Calculations on ZrMn₄Si₂ [#136] with r²SCAN yield an atomic volume of 14.2 Å3/atom. With r2SCAN+U, we obtain for HfVO₃ [#161] an atomic volume of 11.7 Å3/atom. Calculations on ScCr₂Co [#160] with r²SCAN yield an atomic volume of 14.5 Å3/atom. With r²SCAN, we obtain for NaReSiO₆ [#2] an atomic volume of 15.0 Å3/atom. With r²SCAN, we obtain for aluminum sulfide [#167] an atomic volume of 17.2 Å3/atom. Calculations on CoAs [P4/nmm] with r2SCAN+rVV10 yield an atomic volume of 17.6 Å3/atom. In experiments on CoAs (Cmcm), the volume is 13.43 Å³/atom (diffraction). With PBEsol, we obtain for SmPd₃Al₉ [#155] an atomic volume of 17.5 Å3/atom. With r²SCAN, we obtain for Nb₄Mn₃Be₆ [#166] an atomic volume of 12.4 Å3/atom. With r²SCAN, we obtain for ScTa₃Fe₇Ni [#156] an atomic volume of 13.7 Å3/atom. With r2SCAN+rVV10, we obtain for La₄CuP₄O [#12] an atomic volume of 23.4 Å3/atom. Calculations on YMn₂Si₂ [#139] with r²SCAN yield an atomic volume of 15.8 Å3/atom. With r2SCAN+rVV10, we obtain for ScMnInBi₃ [#156] an atomic volume of 27.1 Å3/atom. With r²SCAN, we obtain for Ga3AlO6 [Cm] an atomic volume of 10.2 Å3/atom. Calculations on AuWSe₃ [#3] with r2SCAN+rVV10 yield an atomic volume of 24.8 Å3/atom. Calculations on NiScGa₂S₅ [#160] with r2SCAN+rVV10 yield an atomic volume of 19.9 Å3/atom. With r2SCAN+rVV10, we obtain for Ga₂TaSe₅ [#1] an atomic volume of 25.2 Å3/atom. Calculations on Ga₂RuOS₂ [#14] with r2SCAN+rVV10 yield an atomic volume of 17.0 Å3/atom. With r2SCAN+rVV10, we obtain for Ni₃InP₅ [#31] an atomic volume of 14.8 Å3/atom. Calculations on LiAsSe₂ [#9] with r2SCAN+rVV10 yield an atomic volume of 21.9 Å3/atom. As measured, it has a volume of 21.74 Å³/atom (100 K, diffraction). With r²SCAN, we obtain for YCuZn₄ [#187] an atomic volume of 16.1 Å3/atom. With r²SCAN, we obtain for Cr₂ZrO₄ [#88] an atomic volume of 10.6 Å3/atom. Calculations on Mn₃Cu₃GaGe [#38] with r²SCAN yield an atomic volume of 13.4 Å3/atom. Calculations on CsRbRuO₄ [#62] with r²SCAN yield an atomic volume of 21.1 Å3/atom. Calculations on Ti₄O₄N [#87] with r²SCAN yield an atomic volume of 10.1 Å3/atom. With r2SCAN+U, we obtain for InVO₃ [#186] an atomic volume of 11.9 Å3/atom. With r²SCAN, we obtain for Ti₂SiN₄ [#6] an atomic volume of 11.0 Å3/atom. Calculations on Hf₆Ge [#14] with r²SCAN yield an atomic volume of 21.1 Å3/atom. With r2SCAN+rVV10, we obtain for Hg₄ThSe₇ [#5] an atomic volume of 29.7 Å3/atom. With r2SCANh, we obtain for SrFe₂ScAsO₃ [#107] an atomic volume of 14.6 Å3/atom. Calculations on La7Ti4OsO21 [P-3c1] with r2SCAN+U yield an atomic volume of 12.6 Å3/atom. Calculations on NiHfS3 [P-31c] with r2SCAN+rVV10 yield an atomic volume of 18.6 Å3/atom. Calculations on Ta₃V [#25] with r²SCAN yield an atomic volume of 17.2 Å3/atom.